First-principles data

crystal	symmetry	case	method	remark	result	experimental value
tetragonal Rh₂CuAl	P4/mmm	substitutional gallium impurity at the aluminum site, 1 in 8	DFT (r2SCAN)	-	D(E) averaged from about 0.4 eV below to about 0.4 eV above E_F 0.812 states/eV per atom	-
monoclinic Hf₄Zn₅GaAl₆	Cm	close pair	r2SCAN+SOC	doubtful: the average over energy may be far from the value at the Fermi level itself, and can even change the other way	D(E) averaged from about 0.4 eV below to about 0.4 eV above E_F 0.259 states/eV per atom	-
cubic Pt₃Al	-	substitutional titanium impurity at the platinum site, 4.17% Ti	DFT (r2SCAN)	-	D(E) averaged from about 0.4 eV below to about 0.4 eV above E_F 0.442 states/eV per atom	-
monoclinic Fe₃Ge₂	C2/m	-	r2SCAN+rVV10	-	D(E) averaged from about 0.4 eV below to about 0.4 eV above E_F 0.487 states/eV per atom; spin polarization near the Fermi level -12.14 %; highest spin moment of any atom 2.441 μB	-
cubic tetramanganese nitride	Pm3̄m	substitutional bismuth impurity at the manganese site (12-fold site), 6.25% Bi	DFT (PBEsol)	doubtful	D(E) averaged from about 0.4 eV below to about 0.4 eV above E_F 0.961 states/eV per atom; spin polarization near the Fermi level 15.98 %; total spin moment m_s of the cell 0.863 μB; highest spin moment of any atom 2.689 μB	-
tetragonal Sr₂Pd₄CuGe₃	P4̄m2	neutral germanium antisite on the palladium site (site 3 of 3), 30-atom cell	HSEsol	-	D(E) averaged from about 0.4 eV below to about 0.4 eV above E_F 0.395 states/eV per atom	-
Co2FeAl	Fm-3m	-	AM05	-	D(E) averaged from about 0.4 eV below to about 0.4 eV above E_F 0.512 states/eV per atom; spin polarization near the Fermi level -13.72 %; highest spin moment of any atom 2.727 μB	CoFe0.5Al0.5 (Pm-3m): ordered moment 2.68 μB (film, 10 nm, for Fe, 300 K, XMCD sum rules)
ScZnGa5	P4/mmm	neutral Zn vacancy, 28-atom cell	HSEsol	-	D(E) averaged from about 0.4 eV below to about 0.4 eV above E_F 0.299 states/eV per atom	-
PdIn	Pm-3m	Bi substituting for Pd, 1 in 16	DFT (PBEsol)	-	D(E) averaged from about 0.4 eV below to about 0.4 eV above E_F 0.336 states/eV per atom	-
cubic Pt₇Cu	Fm3̄m	substitutional sodium impurity at the copper site, 1 in 4	hybrid DFT (HSE06)	-	D(E) averaged from about 0.4 eV below to about 0.4 eV above E_F 0.849 states/eV per atom	-
hexagonal NbIrZn	P6̄2m	substitutional magnesium impurity at the zinc site, 1 in 9	DFT (LDA)	-	D(E) averaged from about 0.4 eV below to about 0.4 eV above E_F 0.734 states/eV per atom	-
hexagonal Pd₃Au₃Ag	P6₃/m	-	DFT (PBEsol)	-	D(E) averaged from about 0.4 eV below to about 0.4 eV above E_F 0.747 states/eV per atom; Voigt–Reuss–Hill shear modulus 46.46 GPa; E_Hill 128.1 GPa; elastic tensor component C11 252.7 GPa; elastic tensor component C12 154.6 GPa; elastic tensor component C13 124.1 GPa	-
B2 CoAl	Pm-3m	Ni substituting for Co, 1 in 16	optB88-vdW	-	D(E) averaged from about 0.4 eV below to about 0.4 eV above E_F 0.513 states/eV per atom	-
orthorhombic Zr₂CoNiPd₂Ge₃	Amm2	-	MGGAC	-	D(E) averaged from about 0.4 eV below to about 0.4 eV above E_F 0.586 states/eV per atom	-
tetragonal Cu₄Rh₂TiAl₅	I4/mmm	-	DFT (r2SCAN)	-	D(E) averaged from about 0.4 eV below to about 0.4 eV above E_F 0.363 states/eV per atom	-
rock-salt InSe	Fm-3m	Re substituting for In, 1 in 16	DFT (r2SCAN)	-	D(E) averaged from about 0.4 eV below to about 0.4 eV above E_F 0.370 states/eV per atom	-
MnPt2Cu5	Pbam	neutral Pt-on-Mn antisite, 32-atom cell	DFT (r2SCAN)	-	D(E) averaged from about 0.4 eV below to about 0.4 eV above E_F 0.354 states/eV per atom; spin polarization near the Fermi level -0.83 %; total spin moment m_s of the cell 4.443 μB; highest spin moment of any atom 4.096 μB	-
tetragonal Nb₃Ru	P4/mmm	neutral ruthenium vacancy defect, 32-atom cell	hybrid DFT (HSE06)	-	D(E) averaged from about 0.4 eV below to about 0.4 eV above E_F 0.554 states/eV per atom	-
orthorhombic TiCo₂B₄	Immm	neutral boron vacancy defect (3-fold site), 35-atom cell	r2SCAN+rVV10	-	D(E) averaged from about 0.4 eV below to about 0.4 eV above E_F 0.496 states/eV per atom	-
tetragonal Zr₂Co₂Au	P4/mbm	-	DFT (PBEsol)	-	D(E) averaged from about 0.4 eV below to about 0.4 eV above E_F 0.945 states/eV per atom	-
rhombohedral Sc₂Ir₃Sn₂	R3m	neutral iridium vacancy defect (site 3 of 3), 28-atom cell	DFT (PBEsol)	-	D(E) averaged from about 0.4 eV below to about 0.4 eV above E_F 0.453 states/eV per atom	-
tetragonal RhPd₂In₄	I4/mmm	neutral palladium antisite on the indium site, 28-atom cell	hybrid DFT (HSE06)	-	D(E) averaged from about 0.4 eV below to about 0.4 eV above E_F 0.358 states/eV per atom	-
V5Se8	C2/m	neutral Se-on-V antisite (site 1 of 3), 26-atom cell	DFT (r2SCAN)	doubtful	D(E) averaged from about 0.4 eV below to about 0.4 eV above E_F 0.365 states/eV per atom; spin polarization near the Fermi level 79.49 %; total spin moment m_s of the cell 16.5 μB; highest spin moment of any atom 1.974 μB	-
hexagonal Ti₆CoSb₂	P6̄2m	neutral antimony vacancy defect, 27-atom cell	HSE03	-	D(E) averaged from about 0.4 eV below to about 0.4 eV above E_F 0.859 states/eV per atom	-
tetragonal CaPt₂GeSi	P4/nmm	neutral platinum self-interstitial, 30-atom cell	hybrid DFT (HSE06)	-	D(E) averaged from about 0.4 eV below to about 0.4 eV above E_F 0.314 states/eV per atom	-
trigonal TiSn₃S₇Te	P3m1	substitutional chlorine impurity at the sulfur site (site 2 of 7), 1 in 21	HSE06+D3(BJ)	-	D(E) averaged from about 0.4 eV below to about 0.4 eV above E_F 0.286 states/eV per atom	-
SnSi6CGe6	Cm	P substituting for Ge (site 6 of 6), 1 in 18	DFT (r2SCAN)	-	D(E) averaged from about 0.4 eV below to about 0.4 eV above E_F 0.057 states/eV per atom	-
1T-niobium(IV) selenide	-	substitutional yttrium impurity at the niobium site, 1 in 9	hybrid DFT (HSE06)	-	D(E) averaged from about 0.4 eV below to about 0.4 eV above E_F 0.435 states/eV per atom	-
Nb10Si6C	P-31m	neutral Si-on-Nb antisite (site 1 of 3), 34-atom cell	DFT (PBEsol)	-	D(E) averaged from about 0.4 eV below to about 0.4 eV above E_F 0.459 states/eV per atom	-
tetragonal SrMgPdSi₂	I4̄m2	neutral palladium vacancy defect, 25-atom cell	DFT (r2SCAN)	-	D(E) averaged from about 0.4 eV below to about 0.4 eV above E_F 0.310 states/eV per atom	-
Zr4NiSi4	C2/m	-	HISS	doubtful: the average over energy may be far from the value at the Fermi level itself, and can even change the other way	D(E) averaged from about 0.4 eV below to about 0.4 eV above E_F 0.361 states/eV per atom	-
hexagonal LaRh₆Si₄	P6̄m2	-	DFT (r2SCAN)	-	D(E) averaged from about 0.4 eV below to about 0.4 eV above E_F 0.345 states/eV per atom	-